Calculated properties

Task: estimate the r²SCAN result for Pd2Ag4Zn (space group I4/mmm, No. 139).
Answer: V/N 16.0 Å^3/atom

Q: What does r²SCAN+rVV10 give for Au2TlBi2 (space group C2/m, No. 12)?
A: The V/N is 26.9 Å^3/atom.

Q: What does PBEsol give for MoZn7 (space group Fm-3m)?
A: The V/N is 14.1 Å^3/atom.

Task: estimate the PBEsol result for TbDy2Pd (space group Pnma, No. 62).
Answer: V/N 26.1 Å^3/atom

Task: estimate the r²SCAN result for GdMgAu (space group P-62m).
Answer: V/N 23.1 Å^3/atom
As measured, it has a volume of 22.72 Å³/atom (diffraction).

Q: What does r²SCAN+rVV10 give for TlBaVO4 (space group Pnma)?
A: The V/N is 17.1 Å^3/atom.
When TlBaVO4 (Pnma) is measured, the volume is 17.25 Å³/atom (diffraction).

Q: What does r²SCAN give for CeFeCo (space group Imma)?
A: The V/N is 15.9 Å^3/atom.

Q: What does r²SCAN+rVV10 give for CuAsSe (space group Pnma, No. 62)?
A: The V/N is 21.1 Å^3/atom.
Experimentally, CuAsSe (Pbcn) has a volume of 21.29 Å³/atom (diffraction).

Q: What does r²SCAN give for Sc2AlH2 (space group P-3m1)?
A: The V/N is 14.0 Å^3/atom.

Task: estimate the r²SCAN result for ScCoSn (space group Pnma, No. 62) (no spin).
Answer: V/N 18.0 Å^3/atom

Task: estimate the r²SCAN+U result for CuNiO2 (space group C2/m).
Answer: V/N 9.6 Å^3/atom

Task: estimate the r²SCAN result for ThZr2Fe9 (space group R-3m, No. 166).
Answer: V/N 15.0 Å^3/atom

Q: What does PBEsol give for La4Ir (space group Pbcm)?
A: The V/N is 31.0 Å^3/atom.

Q: What does r²SCANh give for Sr12HgCo5Si12O42 (space group P1, No. 1)?
A: The V/N is 14.0 Å^3/atom.

Task: estimate the r²SCAN result for Li3Y2Rh4 (space group P-3m1, No. 164).
Answer: V/N 16.4 Å^3/atom

Q: What does r²SCAN give for brannerite-type zinc metavanadate?
A: The V/N is 11.1 Å^3/atom.
In experiments on ZnV2O6 (C2), the volume is 11.07 Å³/atom (diffraction).

Task: estimate the r²SCAN result for BiSc6Se4 (space group Cmcm, No. 63).
Answer: V/N 21.7 Å^3/atom

Task: estimate the PBEsol result for layered perovskite Sr2MoO4 (space group I4/mmm, No. 139).
Answer: V/N 13.8 Å^3/atom

Task: estimate the r²SCAN+rVV10 result for Zr2Zn3Al (space group Pmm2, No. 25).
Answer: V/N 17.1 Å^3/atom

Task: estimate the r²SCAN result for PdGa (space group Pnma, No. 62) (no spin).
Answer: V/N 15.7 Å^3/atom
As measured, PdGa (P213) has a volume of 14.68 Å³/atom (295 K, diffraction).

Q: What does r²SCAN+rVV10 give for InAsTe2 (space group R-3m)?
A: The V/N is 28.1 Å^3/atom.

Task: estimate the r²SCAN result for Co8Rh15WS32 (space group R-3m, No. 166).
Answer: V/N 17.0 Å^3/atom

Q: What does r²SCAN give for ErPd2Ge (space group Pnma, No. 62)?
A: The V/N is 17.8 Å^3/atom.

Task: estimate the r²SCAN result for NiFeV4O12 (space group C2).
Answer: V/N 13.1 Å^3/atom

Q: What does r²SCAN give for Lu4InN3 (space group P63/mmc, No. 194)?
A: The V/N is 16.2 Å^3/atom.

Task: estimate the r²SCAN result for Mn2RhPb3 (space group Cmmm, No. 65).
Answer: V/N 22.2 Å^3/atom

Task: estimate the r²SCAN result for Cs3Ca2F7 (space group I4/mmm).
Answer: V/N 20.2 Å^3/atom

Task: estimate the r²SCAN+rVV10 result for SrAlGeH (space group P3m1, No. 156).
Answer: V/N 19.2 Å^3/atom

Q: What does r²SCAN give for Sc31VAg32 (space group Im-3m, No. 229)?
A: The V/N is 19.8 Å^3/atom.

Task: estimate the r²SCAN result for PtAu (space group R-3m, No. 166).
Answer: V/N 16.3 Å^3/atom

Q: What does r²SCAN give for YPt2Al2 (space group P4/nmm, No. 129)?
A: The V/N is 18.2 Å^3/atom.

Task: estimate the PBE0 result for Hf7Ru(P2O7)8 (space group P1, No. 1).
Answer: V/N 14.7 Å^3/atom